DFT results

Calculations on SrGeTeS6 (P-31m) with PBEsol (remark: doubtful: it includes the strain energy of another functional's geometry) yield an enthalpy of formation of -0.36 eV atom⁻¹. Calculations on Y2AlGaO6 (R3) with MACE-MPA-0 (machine-learned potential) yield an atomic volume of 12.1 Å³/atom. With WC, we obtain for MgSnSeTe (R3m) a computed minimum direct band gap of 0.701 eV. With PBE, we obtain for ZrGeO4 (P-4m2) (remark: doubtful) an enthalpy of formation of -2.28 eV atom⁻¹. Calculations on Mo2Co (Fm-3m) (external pressure of 8 GPa) with AM05 yield a density of states within about 0.2 eV of the Fermi energy of 1.219 states/eV per atom. Calculations on layered hexagonal AlN (P63/mmc) (-1.5% biaxial strain in the (10-10) plane) with PBE (remark: without LO-TO splitting) yield a highest optical phonon frequency at Γ of 684 1/cm. Experimentally, AlN (F-43m) has a highest zone-centre phonon of 646 cm⁻¹ (film, infrared spectroscopic ellipsometry). With PET-OMAD-S (machine-learned potential), we obtain for a two-dimensional (2D) nanosheet of C (uniaxial strain of +2.4% in the sheet plane, transverse to the shortest primitive vector) a lowest zone-centre optic mode frequency (negative when imaginary) of 879.9 1/cm. With PBEsol, we obtain for CsW3O9 (P6/mmm) (external pressure of 10 GPa) a unit-cell parameter a of 7.291 Å, a lattice constant c of 3.775 Å, a ρ of 7.914 g/cm3, an average nearest-neighbor distance ⟨d_NN⟩ of 1.995 Å, a shortest Cs nearest-neighbour distance of 3.245 Å and a longest Cs–X distance (X = first-shell neighbor) of 4.105 Å. With PET-OMat-S (machine-learned potential), we obtain for CoMgTi4O8 (F-43m) a lowest zone-centre optic mode frequency (negative when imaginary) of 151.2 1/cm. With PET-OMat-S+D3(BJ) (machine-learned potential), we obtain for Zn3SSe2 (P3m1) (+0.5% uniaxial deformation along [1-100]) a strain energy of 0.148 meV atom⁻¹ and a uniaxial stress (+ tensile, − compressive) of 0.423 GPa. Calculations on a two-dimensional (2D) nanosheet of WMoO6 with PBE (remark: doubtful: the gap is so narrow that the bands may be crossed or inverted) yield a computed band gap E_g of 0.14 eV. With PBEsol, we obtain for LiBGeO4 (I-4) (-1.2% isotropic strain within the (001) plane) a strain component in the direction normal to (001) of 1.234 %.